{"compound": "Pd6Zn2B", "system": "(111) film, about 9 Å thick (on the ordered crystal's own axes), with Rh for the outermost Pd", "method": "PBEsol", "work function φ [eV]": 5.0}
{"compound": "orthorhombic NiAuSn₂", "space_group": "Pmmn", "system": "(100) surface, 7.7 Å thick film", "method": "LDA", "work function φ [eV]": 4.6}
{"compound": "SrZnAsF", "system": "(100)-cut slab, ~8 Å thick, outermost As replaced by Bi", "method": "vdW-DF2", "work function φ [eV]": 3.1}
{"compound": "La2Pd6P", "space_group": "R-3m", "system": "(0001) surface, 17.0 Å film", "method": "rev-vdW-DF2", "work function φ [eV]": 4.4}
{"compound": "hexagonal Ti₄AuC₂Sb", "space_group": "P6̄m2", "system": "(112̄0) surface, 4.7 Å thick film", "method": "PBEsol", "work function φ [eV]": 3.9}
{"compound": "triclinic Pt₄Cu₅Al", "space_group": "P1̄", "system": "(001) surface, 11.5 Å thick film", "method": "HSE06", "work function φ [eV]": 5.0}
{"compound": "Sr₂Ag₆Sn", "system": "(101̄0)-cut slab, ≈10-Å-thick layer with the outermost Ag substituted by Au, indices in the ordered crystal's lattice basis", "method": "vdW-DF-cx", "work function φ [eV]": 2.7}
{"compound": "Rb2PtTe2", "space_group": "Immm", "system": "(100) surface, 4.0 Å film", "method": "PBEsol", "remark": "doubtful", "work function φ [eV]": 3.3}
{"compound": "tetragonal CaSc₄Zn₅", "space_group": "P4/mmm", "system": "(110) surface, 7.1 Å thick film", "method": "HSE06", "work function φ [eV]": 3.8}
{"compound": "hexagonal ZrTa₂NbN₄", "space_group": "P6̄m2", "system": "(112̄0) surface, 4.5 Å thick film", "method": "HISS", "work function φ [eV]": 4.1}
{"compound": "monoclinic PtAg₂", "space_group": "P2/m", "system": "(100) surface, 6.9 Å thick film", "method": "HISS", "work function φ [eV]": 4.8}
{"compound": "LaRuGe3", "space_group": "I4mm", "system": "(100) surface, 4.4 Å film", "method": "HSE06", "work function φ [eV]": 4.3}
{"compound": "TiZnBi", "system": "(001)-cut slab, ~14 Å slab cut parallel to {001} of the tetragonal parent structure, with Sn occupying the outermost Bi sites", "method": "HSE06", "remark": "doubtful", "work function φ [eV]": 4.4}
{"compound": "hexagonal Sc₂ZrAl₆", "space_group": "P6/mmm", "system": "(101̄0) surface, 6.6 Å thick film", "method": "PBEsol", "work function φ [eV]": 4.3}
{"compound": "La₂Pt₆Zn", "system": "(0001)-cut slab, ≈12-Å-thick layer with the outermost Pt substituted by Ni, indices in the ordered crystal's lattice basis", "method": "PBEsol", "work function φ [eV]": 4.5}
{"compound": "tetragonal Sr₂Ag₂NiO₂Se₂", "space_group": "I4/mmm", "system": "(100) surface, 5.9 Å thick film", "method": "PBEsol", "work function φ [eV]": 3.9}
{"compound": "monoclinic Ba₂Ca₃Ag₂", "space_group": "C2/m", "system": "(110) surface, 8.4 Å thick film", "method": "rev-vdW-DF2", "work function φ [eV]": 2.6}
{"compound": "monoclinic CuAu₂Te₄", "space_group": "C2/m", "system": "(001) surface, 12.1 Å thick film", "method": "BEEF-vdW", "work function φ [eV]": 4.8}
{"compound": "Ba₄Mg₅Y", "system": "(110)-cut slab, ~12 Å thick, indexed on the ordered crystal's axes", "method": "HSE06", "work function φ [eV]": 2.6}
{"compound": "tetragonal PtCu₂", "space_group": "I4₁/amd", "system": "(001) surface, 22.3 Å thick film", "method": "optB88-vdW", "work function φ [eV]": 5.3}
{"compound": "Sc₂Ni₆Si", "system": "(0001)-cut slab, ≈11-Å-thick layer with the outermost Ni substituted by Pd, indices in the ordered crystal's lattice basis", "method": "HSE06", "work function φ [eV]": 4.3}
{"compound": "hexagonal TiTe₂", "space_group": "P6₃mc", "system": "two-dimensional (2D) nanosheet, 4-layer stack", "method": "r2SCAN+D3(BJ)", "work function φ [eV]": 5.0, "lab value": "TiTe2 (1T-CdI2 type, P-3m1): work function 5.5 eV ((001) face, very-low-energy electron diffraction)"}
{"compound": "tetragonal TaW₂Mo", "space_group": "P4mm", "system": "(110) surface, 4.5 Å thick film", "method": "WC", "work function φ [eV]": 4.8}
{"compound": "CN", "space_group": "Pnnm", "system": "(010) surface, 7.9 Å film", "method": "PBEsol", "remark": "doubtful", "work function φ [eV]": 4.2}